Calculated properties

We ran r2SCANh on MgMo2O4 (Fd-3m) and found that its maximum local moment m_max is 1.58 μ_B and its saturation magnetization is 0.00 T.
When Gd3InO6 (R-3) is calculated with r2SCAN, the maximum local moment m_max is 6.84 μ_B, the saturation magnetization is 0.00 T and the magnetic energy difference ΔE = E_other − E_FM (lowest-energy other order) is -3 meV per magnetic atom.
When Gd2MnAl3 (R-3m, No. 166) is calculated with r2SCAN, the maximum local moment m_max is 7.40 μ_B, the saturation magnetization is 1.12 T, the Fermi-level spin polarization magnitude is 23 % and the magnetic energy difference ΔE = E_other − E_FM (lowest-energy other order) is -64 meV per magnetic atom.
When MnAl3Sb3Se (R3m) is calculated with HSE06, the maximum local moment m_max is 4.48 μ_B, the saturation magnetization is 0.00 T and the magnetic energy difference ΔE = E_other − E_FM (lowest-energy other order) is -49 meV per magnetic atom.
We ran r2SCAN+U on Mg3VO4 (Pm-3m, No. 221) and found that its maximum local moment m_max is 2.19 μ_B, its saturation magnetization is 0.00 T and its magnetic energy difference ΔE = E_other − E_FM (lowest-energy other order) is -107 meV per magnetic atom.
When WCl3 (P-62m, No. 189) is calculated with HSE06+D3, the maximum local moment m_max is 1.41 μ_B, the saturation magnetization is 0.00 T and the magnetic energy difference ΔE = E_other − E_FM (lowest-energy other order) is -87 meV per magnetic atom.
We ran r2SCAN on Sn7Ir3O20 (Cmmm) and found that its maximum local moment m_max is 0.48 μ_B, its saturation magnetization is 0.00 T and its magnetic energy difference ΔE = E_other − E_FM (lowest-energy other order) is -1 meV per magnetic atom.
When CuPt3O6 (Cmmm) is calculated with r2SCAN+U (remark: the magnetic order is undecided), the maximum local moment m_max is 0.62 μ_B, the saturation magnetization is 0.09 T, the Fermi-level spin polarization magnitude is 47 % and the magnetic energy difference ΔE = E_other − E_FM (lowest-energy other order) is 1 meV per magnetic atom.
We ran r2SCAN on FeZn3 (R-3m, No. 166) and found that its maximum local moment m_max is 2.73 μ_B, its saturation magnetization is 0.00 T, its Fermi-level spin polarization magnitude is 0.00 % and its magnetic energy difference ΔE = E_other − E_FM (lowest-energy other order) is -34 meV per magnetic atom.
We ran r2SCAN+U on LiV2O5 (Pnma) and found that its maximum local moment m_max is 0.63 μ_B, its saturation magnetization is 0.00 T and its magnetic energy difference ΔE = E_other − E_FM (lowest-energy other order) is -5 meV per magnetic atom.
Measurements on MnFeAs (P4/nmm) find an ordered moment of 3.6 μB (for Mn, neutron diffraction). When tetragonal MnFeAs is calculated with r2SCAN (remark: the magnetic order is undecided), the maximum local moment m_max is 3.85 μ_B, the saturation magnetization is 0.74 T, the Fermi-level spin polarization magnitude is 54 % and the magnetic energy difference ΔE = E_other − E_FM (lowest-energy other order) is -117 meV per magnetic atom.
Measurements on FeAsO4 (P21/c) find an ordered moment of 4.01 μB (for Fe, 4.2 K, time-of-flight neutron powder diffraction). When FeAsO4 (I4_1md, No. 109) is calculated with r2SCAN+U, the maximum local moment m_max is 3.95 μ_B, the saturation magnetization is 0.00 T and the magnetic energy difference ΔE = E_other − E_FM (lowest-energy other order) is -90.5 meV per magnetic atom.
We ran r2SCAN+rVV10 on ScHf4GaSb2 (I4/mcm) and found that its maximum local moment m_max is 0.21 μ_B, its saturation magnetization is 0.02 T, its Fermi-level spin polarization magnitude is 12 % and its magnetic energy difference ΔE = E_other − E_FM (lowest-energy other order) is 25 meV per magnetic atom.
We ran r2SCAN on CoZn (Pmma, No. 51) and found that its maximum local moment m_max is 1.79 μ_B, its saturation magnetization is 0.00 T, its Fermi-level spin polarization magnitude is 0.00 % and its magnetic energy difference ΔE = E_other − E_FM (lowest-energy other order) is -39.1 meV per magnetic atom.
When MoO(OH) (I4/m, No. 87) is calculated with r2SCAN+U, the maximum local moment m_max is 1.61 μ_B, the saturation magnetization is 0.00 T and the magnetic energy difference ΔE = E_other − E_FM (lowest-energy other order) is -29 meV per magnetic atom.
When Co4Fe8Te3Se9 (Pm, No. 6) is calculated with r2SCAN, the maximum local moment m_max is 3.16 μ_B, the saturation magnetization is 0.00 T and the magnetic energy difference ΔE = E_other − E_FM (lowest-energy other order) is -213 meV per magnetic atom.